DFT results

HSE06 hybrid DFT run on BiAlO3 in Pnma finished: V/N = 11 Å³ per atom
r2SCAN+rVV10 run on CaAg2Te2 in P-3m1 finished: V/N = 27 Å³ per atom
r2SCAN meta-GGA run on Cu2ZnSiS4 in Pmn21 finished: V/N = 18 Å³ per atom; vs experimental value: volume 18.26 Å³/atom (296 K, diffraction)
r2SCAN meta-GGA run on K2InGaS4 in C2/c finished: V/N = 27 Å³ per atom
r2SCAN meta-GGA run on Y3Zn in Pnma finished: V/N = 29 Å³ per atom
r2SCAN+rVV10 run on Cs3SbO4 in Pmmn finished: V/N = 25 Å³ per atom
r2SCAN meta-GGA run on Ba3Tb2O4(O2)2 in Cmce finished: V/N = 17 Å³ per atom
r2SCAN meta-GGA run on Ba4Lu3HO7I2 in Cmcm finished: V/N = 21 Å³ per atom
r2SCAN+U run on SmAg7Mn7InF48 in P1 finished: V/N = 13 Å³ per atom
HSE06 hybrid DFT run on NdTa2O5N in Pnma finished: V/N = 13 Å³ per atom
HSE06 hybrid DFT run on Sr2HfTiO6 in Pc finished: V/N = 13 Å³ per atom
r2SCAN+U run on Gd7Cu16ZnO32 in P1 finished: V/N = 11 Å³ per atom
r2SCAN meta-GGA run on LaYTi2S6 in P2_1/m, no spin finished: V/N = 20 Å³ per atom
r2SCAN meta-GGA run on DySbO3 in Pnma finished: V/N = 15 Å³ per atom
r2SCAN meta-GGA run on LiBC8 in C2/m finished: V/N = 9 Å³ per atom
r2SCAN+rVV10 run on LiBiO2 in Ibam finished: V/N = 14 Å³ per atom; vs experimental value: volume 14.51 Å³/atom (diffraction)